Simulation summary

[MACE-MPA-0 (machine-learned potential)] orthorhombic BeAu₂GeSe₄ (space group Ama2) (remark: without LO-TO splitting): ω_max(Γ) = 473 cm^-1
[PET-OMat-S (machine-learned potential)] monoclinic Co₅Ni₇ (space group C2/m) (remark: without LO-TO splitting): ω_max(Γ) = 271 cm^-1
[SevenNet-0 (machine-learned potential)] rhombohedral Mg₃HgZnS₅ (space group R3m) (remark: without LO-TO splitting): ω_max(Γ) = 344 cm^-1
[DFT-LDA] cubic Cs₂PdH₆ (space group Fm3̄m) (remark: without LO-TO splitting): ω_max(Γ) = 1967 cm^-1
[PET-OMat-S (machine-learned potential)] monoclinic Na₂ScSbS₄ (space group P2/m) (remark: without LO-TO splitting): ω_max(Γ) = 290 cm^-1
[MACE-MPA-0+D3(BJ) (machine-learned potential)] tetragonal Ga₇P₅As₂ (space group I4̄m2) (remark: without LO-TO splitting): ω_max(Γ) = 369 cm^-1
[PET-OMat-S (machine-learned potential)] rhombohedral InB₃Al₄N₈ (space group R3m) (remark: without LO-TO splitting): ω_max(Γ) = 1151 cm^-1
[DFT-LDA] Fe3GaZn2 (space group P4/mmm) (remark: doubtful: it relaxed to a cell whose proportions differ from the given one's by over 8%; without LO-TO splitting): ω_max(Γ) = 285 cm^-1
[MACE-MPA-0+D3(BJ) (machine-learned potential)] monoclinic LiBiO₂ (space group P2₁/m) (remark: without LO-TO splitting): ω_max(Γ) = 628 cm^-1
[PET-OMat-S (machine-learned potential)] tetragonal V₄Mo₃Co (space group P4/mmm) (remark: without LO-TO splitting): ω_max(Γ) = 296 cm^-1
[GGA-PBEsol] Zr3Mo13 (space group Amm2) (remark: without LO-TO splitting): ω_max(Γ) = 277 cm^-1
[EAM (force field)] orthorhombic FeAg₂ (space group Pnma) (remark: without LO-TO splitting): ω_max(Γ) = 221 cm^-1
[GGA-PBEsol] monoclinic LiC₂S₂ (space group C2/m) (remark: without LO-TO splitting): ω_max(Γ) = 1480 cm^-1
[GGA-PBEsol] tetragonal Hf₃ZrO₈ (space group I4̄2m), ε_biax = -2% in the (001) plane (remark: without LO-TO splitting): ω_max(Γ) = 734 cm^-1
[MACE-MPA-0 (machine-learned potential)] tetragonal Ta₂IrGe₂ (space group P4/mbm) (remark: without LO-TO splitting): ω_max(Γ) = 278 cm^-1
[SevenNet-0+D3(BJ) (machine-learned potential)] monoclinic C₅H₈N₄O₄ (space group Cc), at a pressure of 6 GPa (remark: doubtful: it relaxed to a cell whose proportions differ from the given one's by over 8%; without LO-TO splitting): ω_max(Γ) = 3414 cm^-1
[r2SCAN+D3(BJ)] monoclinic C₂H₈IN (space group C2/m), at a pressure of 1.5 GPa (remark: without LO-TO splitting): ω_max(Γ) = 3164 cm^-1
[r2SCAN+rVV10] CS2 (space group P42/mnm), at 2 GPa (remark: without LO-TO splitting): ω_max(Γ) = 1537 cm^-1; vs observed: CS2 (Cmce) at ambient pressure: highest zone-centre phonon 1530 cm⁻¹ (ATR infrared)
[MACE-MPA-0+D3(BJ) (machine-learned potential)] tetragonal Cu₃NbO₄ (space group I4̄2m) (remark: without LO-TO splitting): ω_max(Γ) = 704 cm^-1
[GGA-PBEsol] monoclinic Pt₃PdGe₄ (space group Pm) (remark: without LO-TO splitting): ω_max(Γ) = 249 cm^-1
[WC] cubic Cs₃SF (space group Pm3̄m) (remark: without LO-TO splitting): ω_max(Γ) = 205 cm^-1
[PET-OMat-S (machine-learned potential)] rhombohedral Pb₃SnHgTe₅ (space group R3m) (remark: without LO-TO splitting): ω_max(Γ) = 121 cm^-1
[PET-OMat-S (machine-learned potential)] tetragonal Ta₅Fe₄Co (space group P4/mmm) (remark: without LO-TO splitting): ω_max(Γ) = 190 cm^-1
[EAM (force field)] Ag3Ni3Al (space group R3m) (remark: without LO-TO splitting): ω_max(Γ) = 288 cm^-1
[GGA-PBEsol] cubic Ti₃PtO (space group Pm3̄m) (remark: without LO-TO splitting): ω_max(Γ) = 638 cm^-1
[GGA-PBEsol] tetragonal Sr₂GaTaO₆ (space group I4/m) (remark: without LO-TO splitting): ω_max(Γ) = 836 cm^-1
[PET-OMat-S+D3(BJ) (machine-learned potential)] triclinic C₁₅H₁₀O₂ (space group P1̄), at a pressure of 1 GPa (remark: without LO-TO splitting): ω_max(Γ) = 3173 cm^-1
[SevenNet-l3i5 (machine-learned potential)] monoclinic Ba₂SnSe₂S₂ (space group P2₁/m) (remark: without LO-TO splitting): ω_max(Γ) = 328 cm^-1
[MACE-MPA-0 (machine-learned potential)] rhombohedral Ca₂TaTiO₆ (space group R3) (remark: without LO-TO splitting): ω_max(Γ) = 690 cm^-1
[SevenNet-l3i5 (machine-learned potential)] rhombohedral NaUSe₄ (space group R3̄m) (remark: doubtful: it relaxed to a cell whose proportions differ from the given one's by over 8%; without LO-TO splitting): ω_max(Γ) = 203 cm^-1
[PET-OMat-S (machine-learned potential)] rhombohedral Sr₃FeRuO₈ (space group R3m) (remark: without LO-TO splitting): ω_max(Γ) = 836 cm^-1
[GGA-PBEsol] orthorhombic Zr₂TaVGe₂ (space group Immm) (remark: without LO-TO splitting): ω_max(Γ) = 301 cm^-1